Computed values

strained cells' stresses (r2SCAN) gives Ga2In2Te9Tl2 (No. 81) (temperature: 600, bands: hse06, carriers: electrons, doping: 19) a longitudinal modulus CL as entered in AMSET of 37 GPa. r2SCAN+U predicts that strontium molybdate(VI) (No. 14) has an E_f of -2.59 eV/atom. In the lab, SrMoO4 (tetragonal, I41/a) shows a formation enthalpy of -1549.3 kJ/mol (298 K). r2SCAN+rVV10 predicts that the (211) surface of KNdTi2O6 (Fm-3m) (remark: perhaps lowered by a distortion) has a surface energy γ of 1.27 J/m². r²SCAN predicts that AlO5Zn4 (No. 82) has a computed E_gap of 0.00 eV. r2SCAN+DMFT at 600 K predicts that Bi2Co3O9 (No. 197) (double counting: following, kelvin: 600) has a proportion of states on the magnetic ions at the poorer edge of the DMFT band gap, defined as 0 if the gap is absent or set by a broad band of 0.00 %. r²SCAN gives rhombohedral CuLaO3 a cell volume per atom of 11.5 Å3/atom. Experiment gives it a volume of 11.54 Å³/atom (diffraction). r²SCAN predicts that Mg7Na5Sr6 (No. 164) has an E_f of -0.03 eV/atom. r²SCAN gives W2Re2C (P-3m1) a cell volume per atom of 13.5 Å3/atom.